Calculated properties

r2SCAN+rVV10 run on TaSn2PtS8 [P3m1, trigonal] finished: D_calc = 5.690 g/cm3, mean NN distance = 2.497 Å, a-axis lattice constant = 3.560 Å, lattice constant c = 23.13 Å, S-site bond length averaged over the 3 nearest neighbours = 2.497 Å
mBEEF run on La4Au3Pb [Pmm2, orthorhombic] finished: ΔEf = -0.89 eV/atom
SG4 run on Y3Pd [Cmcm, orthorhombic], pressurized to 6 GPa finished: mean atomic volume = 24.1 Å^3/atom
DFT-PBEsol run on MnFeCo3Ni3 [C2/m, monoclinic], using the MnFePd3Ni3 cell parameters finished: mean NN distance = 2.597 Å, Co-site bond length averaged over the 12 nearest neighbours = 2.608 Å
SevenNet-l3i5 (machine-learned potential) run on Cd2TeSO8 [P-4m2] finished: ΔEf = -1.00 eV/atom
rVV10 run on C5H5ClIP [P2_1/m, monoclinic] (remark: doubtful) finished: electron effective mass = 1.96 mₑ
GLLB-SC run on CdF2 [Pnma] finished: calculated Eg (direct) = 5.958 eV [observed: CdF2 (Fm-3m): smallest direct gap 8.7 eV]
HSE06+D3(BJ) run on C6H8N2O3 [C2/c] finished: calculated VBM–CBM gap = 4.53 eV
SOGGA run on ordered Ba0.5Ca0.5CoO4 [C2, monoclinic], using the BaCaIr2O8 cell parameters finished: net magnetization = 0.17 μB/atom
DFT-HSE06 run on HfSn3S7Se [R3m, rhombohedral], -0.8% (0001) biaxial strain finished: electron effective mass = 0.40 mₑ
EAM (force field) run on Zr2FeCo [P4/mmm, tetragonal] finished: compression modulus = 139 GPa
PET-MAD-S 1.6 (machine-learned potential) run on CuIn5 [P4/mmm, tetragonal], -3% (100) biaxial strain finished: mean atomic volume = 22.6 Å^3/atom